DFT results

We ran DFT (PBE) on HfZr3N4 (space group P4/mmm) and found that its density of states within about 0.2 eV of the Fermi level is 0.320 states/eV per atom.

When bcc V (under biaxial strain of -0.5% in the (001) plane) is calculated with DFT (PBEsol), the density of states within about 0.2 eV of the Fermi level is 1.699 states/eV per atom, the mean Fermi velocity is 4.112 10⁵ m/s, the Drude plasma energy (mean over directions) is 8.457 eV, the Drude plasma energy (in the basal plane) is 8.476 eV, the Drude plasma energy (along c) is 8.420 eV and the resistivity times mean free path, ρλ (mean over directions) is 3.358 10⁻¹⁶ Ω m². Experiment gives unstrained V (Im-3m) a plasma energy of 5.29 eV (from infrared Drude fit, optical) and a plasma energy of 5.16 eV (Drude fit by eye to infrared optical constants).

When Ca2N (space group R-3m) is calculated with DFT (PBEsol), the density of states within about 0.2 eV of the Fermi level is 0.299 states/eV per atom, the mean Fermi velocity is 4.594 10⁵ m/s, the Drude plasma energy (mean over directions) is 2.688 eV, the Drude plasma energy (in the basal plane) is 3.222 eV, the Drude plasma energy (along c) is 0.954 eV and the resistivity times mean free path, ρλ (mean over directions) is 31.50 10⁻¹⁶ Ω m². In experiments on it, the plasma energy is 2.78 eV (Drude-Lorentz fit to reflectivity).

We ran WC on TiVCN (space group No. 156) and found that its density of states within about 0.2 eV of the Fermi level is 0.778 states/eV per atom, its mean Fermi velocity is 2.174 10⁵ m/s, its spin polarisation near the Fermi level is 13.96 % and its largest spin moment on one atom is 0.369 μB.

We ran DFT (PBE) on Ru₂Ti₃ intermetallic (space group No. 139) (in the unit cell of Ru₂Al₃) and found that its density of states within about 0.2 eV of the Fermi level is 0.487 states/eV per atom.

We ran DFT (PBE) on CoCu₂Al intermetallic (space group No. 123) (remark: doubtful) and found that its density of states within about 0.2 eV of the Fermi level is 0.488 states/eV per atom.

When TiMoCu₂ intermetallic (space group No. 47) is calculated with WC, the density of states within about 0.2 eV of the Fermi level is 0.977 states/eV per atom and the mean Fermi velocity is 3.672 10⁵ m/s.

We ran PW91 on Pt₂Al₃ intermetallic (space group No. 164) (under biaxial strain of +3% in the (0001) plane) and found that its density of states within about 0.2 eV of the Fermi level is 0.193 states/eV per atom, its energy relative to the unstrained cell is 24.16 meV/atom and its mean in-plane stress, positive in tension is 7.628 GPa.

We ran DFT-LDA on Ni₂Al₃ intermetallic (space group No. 164) (in the unit cell of Pt₂Al₃) and found that its density of states within about 0.2 eV of the Fermi level is 0.287 states/eV per atom.

We ran DFT (PBEsol) on B2 RuHf (space group No. 221) and found that its density of states within about 0.2 eV of the Fermi level is 0.243 states/eV per atom, its mean Fermi velocity is 7.224 10⁵ m/s, its shear modulus (Hill average) is 104.8 GPa, its Young's modulus (Hill average) is 270.7 GPa, its elastic constant C11 is 406.1 GPa and its elastic constant C12 is 121.0 GPa.

We ran DFT-LDA on LiIrAl₂ intermetallic (space group No. 225) and found that its density of states within about 0.2 eV of the Fermi level is 0.382 states/eV per atom and its mean Fermi velocity is 7.871 10⁵ m/s.

We ran PW91 on rock-salt ScN (+2.4% [110] uniaxial strain, lateral dimensions fixed) and found that its density of states within about 0.2 eV of the Fermi level is 0.019 states/eV per atom, its energy relative to the unstrained cell is 7.752 meV/atom and its uniaxial stress, positive in tension is 9.226 GPa.

We ran DFT (r2SCAN) on the tantalum vanadium nitride TaVN₂ (space group No. 187) (in the unit cell of TaNbN₂) (remark: doubtful) and found that its density of states within about 0.2 eV of the Fermi level is 0.068 states/eV per atom.

When BeAu intermetallic (space group No. 221) is calculated with MS2, the density of states within about 0.2 eV of the Fermi level is 0.230 states/eV per atom and the mean Fermi velocity is 13.34 10⁵ m/s.

We ran WC on cubic Laves phase SrIr₂ and found that its density of states within about 0.2 eV of the Fermi level is 1.017 states/eV per atom.

We ran DFT (PBE) on CuAl₅ intermetallic (space group No. 10) (in the unit cell of AgAl₅) and found that its density of states within about 0.2 eV of the Fermi level is 0.385 states/eV per atom.